First-principles data

Q: What does HSEsol give for hafnium indium carbide MAX phase?
A: The mean atomic volume is 17.2 Å^3/atom.

Experiment gives Pt3Lu (Pm-3m) a volume of 16.33 Å³/atom (diffraction).
Task: estimate the revPBE result for L12 Pt3Lu.
Answer: mean atomic volume 17.3 Å^3/atom

Experiment gives CdIn2O4 (Fd-3m) a volume of 13.75 Å³/atom (diffraction).
Task: estimate the r²SCAN result for spinel cadmium indate.
Answer: mean atomic volume 13.9 Å^3/atom

Experiment gives TiO2 (P42/mnm) a volume of 10.39 Å³/atom (diffraction).
Task: estimate the revPBE result for rutile TiO2 (P42/mnm).
Answer: mean atomic volume 10.8 Å^3/atom